{"compound": "Y2Be2FeSi2O10", "space_group": "P21/c", "method": "HSE06", "computed band gap [eV]": 4.22}
{"compound": "Ga4Ag5Mg2", "space_group": "Immm", "method": "r2SCAN", "electrons per atom (filled shells, Ag 4d)": 9.8, "band centre from the Fermi level (filled shells, Ag 4d) [eV]": -5.34, "electrons per atom (filled shells, Ga 4s)": 1.4, "band centre from the Fermi level (filled shells, Ga 4s) [eV]": -6.61, "electrons per atom (filled shells, Ga 4p)": 2.7, "band centre from the Fermi level (filled shells, Ga 4p) [eV]": -3.40}
{"compound": "YLiRb2Cl6", "space_group": "P21/c", "method": "r2SCAN+rVV10", "field gradient Vzz (Rb) [×10²¹ V/m²]": 1.62, "field gradient's asymmetry (Rb)": 0.48, "quadrupole coupling size (Rb) [MHz]": 5.22, "highest NQR line (Rb) [MHz]": 2.71, "field gradient Vzz (Li) [×10²¹ V/m²]": 0.007, "field gradient's asymmetry (Li)": 0.20}
{"compound": "Pd8Al2S", "space_group": "C2/m", "method": "r2SCAN", "volume [Å³ per atom]": 14.8}
{"compound": "Fe5Sc2GeB2", "space_group": "P4/mbm", "method": "r2SCAN", "electrons per atom (filled shells, Sc 3d)": 2.0, "band centre from the Fermi level (filled shells, Sc 3d) [eV]": -2.44, "electrons per atom (filled shells, Fe 3d)": 6.8, "band centre from the Fermi level (filled shells, Fe 3d) [eV]": -2.55, "electrons per atom (filled shells, Ge 4s)": 1.4, "band centre from the Fermi level (filled shells, Ge 4s) [eV]": -9.59}
{"compound": "Co2ZrAl", "space_group": "Fm-3m", "method": "r2SCAN", "interband ε2 (3 eV)": 19, "interband ε2 (5 eV)": 11}
{"compound": "HgCuCs2Br6", "space_group": "I4/mmm", "method": "r2SCAN+rVV10", "distance to the next valence band of its spin [eV]": 0.33}
{"compound": "InRa2O3F", "space_group": "P4/nmm", "method": "HSE06", "computed band gap [eV]": 3.18}
{"compound": "wurtz-stannite AgCd2GaSe4", "space_group": "Pmn21", "experiment": "band gap 1.7 eV (293 K, optical absorption edge)", "method": "GW (G0W0@r2SCAN)", "computed band gap [eV]": 1.67}
{"compound": "palladium tetrafluoride", "space_group": "P212121", "method": "HSE06", "computed least direct gap [eV]": 2.77, "computed band gap with spin-orbit coupling [eV]": 2.76}
{"compound": "C13H18N2O4S", "space_group": "P-1", "method": "r2SCAN+rVV10", "electron density of states mass [m_e]": 11, "effective density of conduction states at 300 K [per cm³]": 9.3e+20, "distance to the next conduction band [eV]": 0.00, "hole mass [m_e]": 20, "hole density of states mass [m_e]": 14, "effective density of valence states at 300 K [per cm³]": 1.3e+21}
{"compound": "ZnTi4C2As", "space_group": "P-6m2", "method": "r2SCAN", "electrons per atom (filled shells, Ti 3d)": 2.9, "band centre from the Fermi level (filled shells, Ti 3d) [eV]": -2.34, "electrons per atom (filled shells, Zn 3d)": 10, "band centre from the Fermi level (filled shells, Zn 3d) [eV]": -6.76, "electrons per atom (filled shells, C 2p)": 3.4, "band centre from the Fermi level (filled shells, C 2p) [eV]": -3.40}